Simulation summary

At the r2SCAN+rVV10 level, monoclinic RbTi₃O₅N (No. 12) shows a G of 35 GPa and an E-modulus of 91 GPa. According to r2SCAN+rVV10, monoclinic Fe₂AsSe₃ (No. 12) has a formation energy per atom of -0.29 eV atom⁻¹. At the DFT (r2SCAN) level, cubic Ni₂₁Ge₂B₆ (No. 225) shows a ρ_calc of 8.59 g/cm^3, a formation energy ΔE_cp relative to the most competing phases of -5 meV per atom, an energy of cohesion of 5.18 eV atom⁻¹ and a DOS at the Fermi level of 0.56 per eV per atom. At the r2SCAN+rVV10 level, orthorhombic Li₅CuAs₂ (No. 51) shows a formation energy per atom of -0.68 eV atom⁻¹. According to DFT (r2SCAN), orthorhombic Li₃SbS₄ (No. 31) has a ρ_calc of 2.56 g/cm^3, a formation energy ΔE_cp relative to the most competing phases of -30 meV per atom and an energy of cohesion of 3.38 eV atom⁻¹. At the r2SCAN+U level, tetragonal KFeSiO₄ (No. 82) shows a volume per atom of 16.4 Å³ per atom. According to DFT (PBE), orthorhombic GdPdAl₂ (No. 63) has a net spin moment of 1.84 μB per atom. According to PBEsol+DMFT at 600 K with a fixed double counting, hexagonal ScMnP (No. 189) (double counting: fixed, kelvin: 600) has a magnetic-ion contribution to the states at the poorer edge of the DMFT gap (0 if there is no gap or a wide band sets it) of 0.0 %. At the DFT (r2SCAN) level, hexagonal NiThS (No. 194) shows a volume per atom of 17.7 Å³ per atom. Experimentally, Rb2MnF5 (P4/mmm) has an ordered moment of 3.3 μB (for Mn, give or take 0.1, by neutron diffraction, on a powder). According to r2SCAN+U, tetragonal Rb₂MnF₅ (No. 123) has a maximum local magnetic moment of 3.29 μB, a J_s of 0.00 T and an energy gain of the FM state over the most stable alternative spin configuration of -43 meV per magnetic atom. At the DFT (r2SCAN) level, monoclinic Sc₃MgNi₂Si₄ (No. 8) shows a net spin moment of 0.03 μB per atom. According to r2SCAN+rVV10, trigonal TlC₈F (No. 143) has a volume per atom of 11.4 Å³ per atom. According to DFT (r2SCAN), AlCrVS4 (Pmc21) has a net spin moment of 0.00 μB per atom. According to hybrid DFT (HSE06), BaSiH2 (P21/m) has a formation energy per atom of -0.41 eV atom⁻¹. According to DFT (r2SCAN), monoclinic WNi₂Ir₂ (No. 12) has a ρ_calc of 17.40 g/cm^3, an energy of cohesion of 6.44 eV atom⁻¹ and a DOS at the Fermi level of 1.09 per eV per atom. According to DFT (r2SCAN), rhombohedral ZrTa₅B₄C₄ (No. 166) has a net spin moment of 0.00 μB per atom. At the the RPA on formation and cohesion (on PBEsol's orbitals) level, orthorhombic Sr₂CaAs₂ (No. 36) shows an atomisation energy per atom within the random phase approximation (RPA) of 3.28 eV atom⁻¹. At the r2SCAN+U level, tetragonal TiF₂ (No. 136) shows a net spin moment of 0.00 μB per atom. At the r2SCAN+D4 level, PH4F (P4/nmm) shows a ρ_calc of 1.85 g/cm^3 and a formation energy ΔE_cp relative to the most competing phases of 104 meV per atom. According to r2SCAN+U, rhombohedral Li₄Fe₃VO₈ (No. 166) has a volume per atom of 9.1 Å³ per atom. At the DFT (r2SCAN) level, LaMgAl (P-62m) shows a volume per atom of 26.9 Å³ per atom. At the hybrid DFT (HSE06) level, hexagonal GaB₄O₆N (No. 186) shows a computed smallest valence-to-conduction band separation at the same k-point of 7.83 eV. At the DFT (r2SCAN) level, Mn6Fe3NiGa2 (I-4m2) shows a volume per atom of 12.7 Å³ per atom. At the hybrid DFT (HSE06) level, RbBr2Cl (P4mm) shows a computed smallest valence-to-conduction band separation at the same k-point of 2.74 eV.